DFT results

[PBEsol+D3] In2GaP2Sb [Cm], Zn substituting for In (next to 3 P and 1 Sb), 1 in 12 (remark: doubtful: it includes the strain energy of another functional's geometry): ΔE_sub = 0.01 eV
[HSE06] Sr2Cu2ZnO2Se2(100) [I4/mmm], 8.1 Å slab: calculated minimum direct band gap = 1.413 eV; vs experimental value: bulk Sr2Cu2ZnO2Se2 (I4/mmm): band gap = 2.16 eV (powder, diffuse reflectance)